{"compound": "monoclinic ordered Cs0.25Rb0.75I2", "space_group": "No. 8", "method": "PBEsol", "lowest q = 0 optical phonon frequency ν_opt (minus sign if imaginary) [1/cm]": 14.86}
{"compound": "tetragonal RbKMgH4", "space_group": "No. 107", "system": "P = 15 GPa", "method": "PBE0", "calculated smallest direct gap [eV]": 5.663}
{"compound": "orthorhombic Hf3C", "space_group": "No. 71", "method": "PBEsol", "D(E) averaged from about 0.4 eV below to about 0.4 eV above EF [states/eV per atom]": 0.757, "frequency of the highest optical mode at Γ in the computed cell [1/cm]": 616.0}
{"compound": "scheelite-type SrWO4", "system": "-1.6% [110] uniaxial strain", "method": "TASK", "calculated smallest direct gap [eV]": 5.494}
{"compound": "monoclinic Rb2AgInBr4", "space_group": "No. 10", "method": "LDA", "directionally averaged hole effective mass (harmonic mean) [m₀]": 1.347}
{"compound": "trigonal MgTlO6Cl", "space_group": "No. 149", "method": "r2SCAN", "lowest q = 0 optical phonon frequency ν_opt (minus sign if imaginary) [1/cm]": 58.10}
{"compound": "α-SnS", "space_group": "No. 62", "lab value": "volume 24.31 Å³/atom (diffraction)", "method": "AM05", "atomic volume [Å³/atom]": 23.9}
{"compound": "TiNbTaC3", "space_group": "Imm2", "method": "PBEsol", "atomic volume [Å³/atom]": 10.6}